Calculated properties

## rhombohedral WS2, -1.5% equibiaxial strain in (0001)
PBE+D3(BJ) results
static k value: 11.7

## orthorhombic In4Al2P5As in Pmm2, orthorhombic
PBEsol results
remark: doubtful
static k value: 13.0

## layered hexagonal AlN, +1.5% biaxial strain in (10-10), no Poisson relaxation
PBE results
remark: doubtful
static k value: 104.3
lab value: unstrained AlN (phase not stated): static permittivity 8.5 (ceramic, liquid-phase sintered)

## K5AgS3 in P-62m, +3% biaxial strain in the (0001) plane
PBEsol results
remark: doubtful
static k value: 10.7

## trigonal WMoS3Se in P3m1, trigonal, +2% biaxial strain in (0001), no Poisson relaxation
PBE+D3(BJ) results
static k value: 12.9

## InAlN2 in R-3m, on the lattice of ScAlN2
PBE results
static k value: 23.2

## rocksalt KF
PBE results
static k value: 6.4
lab value: static permittivity 5.11 (4.2 K)

## HfSnO4 in P21/c
PBEsol results
static k value: 18.5

## AlTaO4 in I-4m2, -3% biaxial strain in the (001) plane
PBE results
static k value: 14.0

## beta-Si3N4, initial structure: P63
PBEsol results
static k value: 8.3
lab value: static permittivity 7.9 (β, ceramic, 298 K)

## Sr2CaF6 in Immm, at 15 GPa
PBEsol results
static k value: 5.8

## layered LiNbO2, +0.5% equibiaxial strain in (0001)
PBE results
static k value: 16.3

## InGaAlP3 in P3m1
PBEsol results
remark: doubtful
static k value: 12.5

## MgZnO2 in P3m1
PBEsol results
static k value: 7.6

## orthorhombic BaPbZr2O6 in Pmm2, orthorhombic, -3% equibiaxial strain in (001)
PBEsol results
static k value: 39.5

## orthorhombic Pb2SnTiO6 in Pmm2, orthorhombic
PBE results
static k value: 44.3
lab value: Pb2SnTiO6 (alloy, P4mm): static permittivity 941 (298 K, capacitance bridge)

## hexagonal ordered W0.5Mo0.5O2 in P-6m2, hexagonal
PBE+D3(BJ) results
remark: doubtful
static k value: 10.9

## double perovskite Na2LiAlH6, ε = +2% along [110], all other strain components zero
PBEsol results
static k value: 12.7

## rock-salt CaSe in Fm-3m, +2.4% uniaxial strain along [111], other dimensions held
PBEsol results
static k value: 12.5
lab value: unstrained CaSe (Fm-3m): static permittivity 7.8

## rhombohedral SiO2 in R32, rhombohedral
PBE results
static k value: 3.6
lab value: SiO2 (phase not stated): static permittivity 3.9

## wurtzite BP
PBE results
static k value: 9.2
lab value: BP (zincblende, F-43m): static permittivity 11 (300 K)

## hawleyite (CdS)
r2SCAN+D4 results
static k value: 8.9
lab value: CdS (P63mc): static permittivity 9.02 (300 K, for shear acoustic mode)

## trigonal S in P3121, trigonal
PBE+D3(BJ) results
static k value: 6.1
lab value: S (Fddd): static permittivity 4 (298 K)

## orthorhombic Ga2AlN3 in Imm2, orthorhombic, ε = +2% along [010], all other strain components zero
r2SCAN results
static k value: 9.5